{"compound": "Nb3TaO8", "space_group": "No. 12", "system": "at 5 GPa", "method": "DFT (LDA)", "calculated E_gap [eV]": 0.0}
{"compound": "Ti3Hf2N5", "space_group": "No. 139", "system": "+2.25% uniaxial strain along [100]", "method": "DFT-r2SCAN", "calculated E_gap [eV]": 0.0}
{"compound": "CuAl", "space_group": "No. 187", "system": "+2% uniaxial strain along [1-100], other dimensions held", "method": "AM05", "calculated E_gap [eV]": 0.0, "observed": "unstrained CuAl (body-centered orthorhombic): band gap 0 eV (metallic, no gap)"}
{"compound": "zinc-blende cadmium telluride", "space_group": "No. 216", "method": "DFT-PBEsol", "calculated E_gap [eV]": 0.6, "observed": "band gap 1.5 eV (zinc blende)"}
{"compound": "silica (SiO2)", "space_group": "No. 5", "method": "HSE06@PBE", "calculated E_gap [eV]": 7.5, "observed": "SiO2 (amorphous, fused silica): band gap 9.0 eV (298 K)"}
{"compound": "h-boron nitride", "space_group": "No. 194", "system": "-1.6% uniaxial strain along [1-100]", "method": "HSE06@PBE", "calculated E_gap [eV]": 4.8, "observed": "unstrained BN (hexagonal, P63/mmc): band gap 5.95 eV"}
{"compound": "Heusler InAu2Y", "method": "DFT (LDA)", "calculated E_gap [eV]": 0.0}
{"compound": "silicon carbide (SiC)", "space_group": "No. 187", "system": "-1% uniaxial strain along [1-100]", "method": "DFT-PBEsol", "calculated E_gap [eV]": 1.8, "observed": "unstrained SiC (4H): band gap 3.2 eV (approximate value)"}
{"compound": "ferroelectric LiTaO3", "space_group": "R3c", "method": "HSE03", "calculated E_gap [eV]": 5.0, "observed": "band gap 4.7 eV"}
{"compound": "MgZnO2", "space_group": "Cm", "system": "at 3 GPa", "method": "PBE0", "calculated E_gap [eV]": 4.5, "observed": "Mg0.5Zn0.5O (alloy): band gap 4.5 eV (film, metastable solid solution)"}
{"compound": "GaIn2Sc2N5", "space_group": "No. 8", "system": "+1.5% shear strain between [100] and [010]", "method": "DFT-r2SCAN", "calculated E_gap [eV]": 2.1}
{"compound": "monoclinic AlNbO4", "space_group": "C2/m", "method": "HSEsol", "calculated E_gap [eV]": 5.0}
{"compound": "PbFCl-type SrFCl", "system": "+1.2% biaxial strain in the (001) plane", "method": "HSE06@PBE", "calculated E_gap [eV]": 7.4}
{"compound": "HgSb", "space_group": "No. 61", "method": "DFT-HSE06", "calculated E_gap [eV]": 0.0}
{"compound": "wurtzite GaN", "space_group": "P63mc", "method": "HSE03", "calculated E_gap [eV]": 3.0, "observed": "band gap 3.5 eV (wurtzite)"}
{"compound": "Nb2InAsS4", "space_group": "No. 164", "method": "vdW-DF-C09", "calculated E_gap [eV]": 0.0}
{"compound": "SnPbO2", "system": "2D sheet, -1.5% uniaxial strain along a shortest lattice vector", "method": "DFT-HSE06", "calculated E_gap [eV]": 3.3}
{"compound": "Ga3AlO6", "space_group": "Cm", "method": "PBE0@PBE", "calculated E_gap [eV]": 5.3, "observed": "Al0.5Ga1.5O3 (alloy, monoclinic beta, C2/m): band gap 5.15 eV (film, XPS energy loss onset)"}
{"compound": "Ti2NbHfSi4", "space_group": "No. 47", "method": "DFT-PBEsol", "calculated E_gap [eV]": 0.0}
{"compound": "GaAlO3", "space_group": "R-3", "system": "+2.4% uniaxial strain along [0001], other dimensions held", "method": "HSE06@PBE", "calculated E_gap [eV]": 5.2, "observed": "GaAlO3 (alloy, R-3c): band gap 6.45 eV (film, XPS energy-loss onset)"}
{"compound": "Pb3Ge5S3Se5", "system": "2D sheet, on the lattice of Sn3Ge5S3Se5", "method": "optB88-vdW", "calculated E_gap [eV]": 0.8}
{"compound": "cubic strontium titanate", "system": "-1% uniaxial strain along [110]", "method": "GW (G₀W₀@PBE)", "calculated E_gap [eV]": 3.3, "observed": "unstrained SrTiO3 (cubic perovskite, Pm-3m): band gap 3.25 eV"}
{"compound": "ScAlN2", "space_group": "P3m1", "system": "at 3 GPa", "method": "GW (G₀W₀@PBEsol)", "calculated E_gap [eV]": 4.3}
{"compound": "InGaAl2O6", "space_group": "R3", "method": "GW (G₀W₀@PBE)", "calculated E_gap [eV]": 5.2}